First-principles data

At the PET-MAD-S 1.6 (machine-learned potential) level, ordered SnS1.75Se0.25 [R3m, no. 160] shows a volume of 24.0 Å³/atom.
According to PBE, HfMoP2 [P-3m1, no. 164] (+3.6% strain applied along the [11-20] axis) has a mean transverse strain of -0.895 %.
At the r2SCAN level, marcasite-type FeP2 shows a hole mass (harmonic mean over directions) of 1.679 m_e, a shear modulus (Hill average) of 170.3 GPa, a Young's modulus (Hill average) of 393.6 GPa, a Poisson's ratio (Hill average) of 0.156 and a longitudinal speed of sound in a polycrystal of 8.967 km/s.
According to PBEsol, WSe3 [P6/mmm] has a density of states within about 0.4 eV of the Fermi level of 0.758 states/eV per atom.
According to PBE, a sheet of B2PN (+1.6% uniaxial strain along a shortest lattice vector, other dimensions held) has an ionization energy of 5.17 eV.
According to PBE, an isolated sheet of ZrSSe (cell parameters taken from SnSSe) has a mean distance to the nearest neighbour of 2.625 Å, a height between the outermost atoms of 2.988 Å and a mean distance from the Zr site to its 6 nearest neighbours of 2.649 Å.
According to GFN1-xTB (tight binding), a sheet of MoSe2 (-0.5% uniaxial strain along a shortest lattice vector) (remark: without LO-TO splitting) has a highest zone-center phonon frequency of 303 cm-1.
At the PBEsol level, Zn6MgO7 [R3m, no. 160] shows a formation energy of -1.66 eV/atom.
At the PBE+D3(BJ) level, Cu2PI [P3m1, no. 156] shows a density of states within about 0.2 eV of the Fermi level of 0.629 states/eV per atom and a mean Fermi velocity of 4.506 10⁵ m/s.
According to PBE, B2 ZnY [Pm-3m, no. 221] has a density of states within about 0.2 eV of the Fermi level of 1.128 states/eV per atom, a mean Fermi velocity of 3.045 10⁵ m/s, a Drude plasma energy (mean over directions) of 4.152 eV and a resistivity times mean free path, ρλ (mean over directions) of 10.75 10⁻¹⁶ Ω m².
According to r2SCAN, NbWCN [P3m1] (+2.25% biaxial strain in the (0001) plane) has a density of states within about 0.2 eV of the Fermi level of 0.132 states/eV per atom.
According to LDA, ZrHfAs3Se [P4mm, no. 99] (biaxial ε_∥ = +1%, (110) plane) has a lattice constant a of 3.741 Å, a lattice constant c of 7.986 Å, a density of 8.519 g/cm³, a mean distance to the nearest neighbour of 2.730 Å, a shortest distance from Hf to its first shell of neighbours of 2.781 Å and a longest distance from Hf to its first shell of neighbours of 2.833 Å.
At the GFN1-xTB (tight binding) level, ordered Ge0.875Sn0.125 [P3m1, no. 156] (biaxial ε_∥ = -3%, (0001) plane) shows a calculated band gap of 0.00 eV. Experimentally, Ge0.875Sn0.125 (alloy, Fd-3m) has a band gap of 0.49 eV (film, 4 K, photoluminescence peak).
At the PBEsol level, MoZr2TiSi8 [Amm2] shows a volume of 15.1 Å³/atom.
At the PET-OMAD-S (machine-learned potential) level, CdRbSb [P4/nmm, no. 129] shows an elastic constant C44 of 9.07 GPa, a Poisson's ratio (Hill average) of 0.264, a longitudinal speed of sound in a polycrystal of 2.579 km/s, a transverse speed of sound in a polycrystal of 1.460 km/s and an elastic Debye temperature of 150.7 K.
At the PET-MAD-S 1.6 (machine-learned potential) level, WSiC2 [P3m1, no. 156] ((10-10) in-plane biaxial strain of +2.4%, no out-of-plane cell relaxation) shows an energy relative to the unstrained cell of 22.92 meV/atom and a mean in-plane stress, positive in tension of 12.73 GPa.
According to HSE06@PBE, CaF2 [Pnnm] has a calculated smallest direct gap of 9.099 eV. In experiments on CaF2 (Fm-3m), the smallest direct gap is 12.1 eV (far-UV reflectance).
At the PBEsol level, TiAl [P-6m2] (-3% biaxial strain in the (0001) plane) shows a density of states within about 0.2 eV of the Fermi level of 1.041 states/eV per atom, a mean Fermi velocity of 3.302 10⁵ m/s and a mean in-plane stress, positive in tension of -7.682 GPa.
According to PET-OMAD-S+D3(BJ) (machine-learned potential), ordered Sn1.5Ge1.5N4 [P-6, no. 174] has an elastic constant C44 of 51.59 GPa, a Poisson's ratio (Hill average) of 0.260, a Vickers hardness (empirical estimate) of 8.585 GPa, a longitudinal speed of sound in a polycrystal of 5.425 km/s, a transverse speed of sound in a polycrystal of 3.092 km/s and an elastic Debye temperature of 427.8 K.
According to GFN1-xTB (tight binding), Al4PAs2Sb [Cm] has a volume of 22.3 Å³/atom.
According to MACE-MPA-0 (machine-learned potential), ordered YSc0.5Al0.5N2 [R3m, no. 160] has a lowest optical phonon at the zone centre (negative if imaginary) of 111.2 cm⁻¹.
At the LDA (VWN) level, NiRuGdSi2 [I-4m2, no. 119] (+1.5% strain applied along the [001] axis) shows a density of states within about 0.2 eV of the Fermi level of 0.518 states/eV per atom, a spin polarisation near the Fermi level of -1.84 % and a largest spin moment on one atom of 6.943 μB.
At the CHGNet 0.3.0 (machine-learned potential) level, CuNi [C2/m, no. 12] (-2.4% strain applied along the [010] axis) shows a volume of 11.1 Å³/atom.
According to rSCAN, Al10WTi [P312, no. 149] has a formation energy of -0.20 eV/atom.